DFT results

- tetragonal CrHfN2 (P4/mmm), keeping the TiCrN2 lattice: DFT-PBEsol magnetization M 0.60 μB per atom
- orthorhombic CoFe2Mn (Cmmm), under biaxial strain of +4.5% in the (100) plane, other dimensions fixed: rVV10 mean density of states in a window of roughly ±0.2 eV centred on EF 1.219 states/eV per atom, mean Fermi speed 2.507 10⁵ m/s, spin polarization near EF 13.22 %, highest spin magnetic moment among all atomic sites 2.380 μB
- rhombohedral Hg5S3Se2 (R3m), (0001) in-plane biaxial strain of +1%: Stillinger-Weber (force field) cell volume per atom 26.6 Å3/atom
- Ag2PdSn (Pm), -1% biaxial strain in the (100) plane: DFT-PBEsol computed bandgap 0.00 eV
- cubic zirconia (Fm-3m), at 8 GPa: DFT-PBEsol lowest ω_opt(Γ) (< 0 if imaginary) 278.6 cm^-1
- tetragonal Ni5Pt2Fe (P4/mmm): EAM (force field) lowest ω_opt(Γ) (< 0 if imaginary) 72.79 cm^-1
- cubic thallium lead iodide (TlPbI3) (Pm-3m): DFT-PBE arithmetic mean of the Voigt and Reuss shear moduli 5.83 GPa, isotropic Young's modulus in the Voigt–Reuss–Hill (VRH) scheme 15.60 GPa, C11 37.77 GPa, C12 5.09 GPa, C44 2.42 GPa
- orthorhombic TaBiSr2O6 (Amm2), under biaxial strain of +2% in the (010) plane, other dimensions fixed: DFT-PBEsol mean NN distance 2.083 Å, minimum first-shell distance around Bi 2.197 Å, first-shell Bi bond distance (max.) 2.401 Å
- C49 hafnium disilicide (Cmcm): DFT-r2SCAN formation energy per atom -0.56 eV/atom
- trigonal ScGe2SbTe5 (P3m1): r2SCAN+rVV10 formation energy per atom -0.44 eV/atom
- cubic perovskite KMgF3 (Pm-3m): PBEsol+D3(BJ) cell volume per atom 12.4 Å3/atom; vs experimental value: volume 12.67 Å³/atom (diffraction)
- beta-bismuth monoiodide (C2/m), (100) in-plane biaxial strain of +3.6%: DFT (LDA) (remark: doubtful: the gap is so narrow that the bands may be crossed or inverted) computed min. direct gap 0.129 eV; vs experimental value: BiI (C2/m): band gap 0.12 eV (at 316 K, by angle-resolved photoemission, on a single crystal)
- Ba2OI2 (Cmmm), +1% uniaxial strain along [010]: DFT-PBE computed bandgap 2.65 eV
- simple cubic silicon: WC mean density of states in a window of roughly ±0.2 eV centred on EF 0.424 states/eV per atom, mean Fermi speed 13.16 10⁵ m/s
- tetragonal SnSi4Ge5 (I-4), +2% strain applied along the [100] axis: GFN1-xTB (tight binding) cell volume per atom 24.0 Å3/atom
- trigonal Al2Ga4N5P (P3m1), (0001) in-plane biaxial strain of -1.2%: DFT-PBE unit-cell edge length a 3.243 Å, unit cell dimension c 16.36 Å, ρ 4.836 g cm⁻³, mean NN distance 1.970 Å, minimum first-shell distance around P 2.216 Å, first-shell P bond distance (max.) 2.381 Å
- monoclinic LuLaF6 (P2/m), +2.4% strain applied along the [010] axis: DFT-PBE first-shell La bond distance (max.) 2.478 Å, mean transverse strain ε_trans -0.471 %
- tetragonal SnZrBa2O6 (P4/mmm): DFT (LDA) computed min. direct gap 3.423 eV; vs experimental value: BaZr0.5Sn0.5O3 (alloy, Pm-3m): band gap 4.2 eV (UV-vis diffuse reflectance at room temperature)
- hexagonal niobium arsenide (NbAs) (P6_3mc): WC (remark: doubtful) mean density of states in a window of roughly ±0.2 eV centred on EF 0.728 states/eV per atom
- monoclinic TiZr3Si4 (Pm), -3% strain applied along the [010] axis: PET-OMAD-S (machine-learned potential) cell volume per atom 16.4 Å3/atom
- rhombohedral Sb2VFeO6 (R3): PET-OMat-S (machine-learned potential) (remark: not the ground state) lowest ω_opt(Γ) (< 0 if imaginary) -135.7 cm^-1
- tetragonal scandium niobate (ScNbO4) (P-4m2), keeping the YNbO4 lattice: DFT-PBEsol computed min. direct gap 2.047 eV; vs experimental value: unstrained ScNbO4 (monoclinic wolframite-type, P2/c): band gap 4.8 eV (powder, UV-vis diffuse reflectance)
- Cs2Li2TeSe3 (P3m1), at 0.5 GPa: WC electron effective mass m* 0.57 m_e
- Sn2GePb5 (Pmm2): DFT-PBEsol formation energy per atom 0.23 eV/atom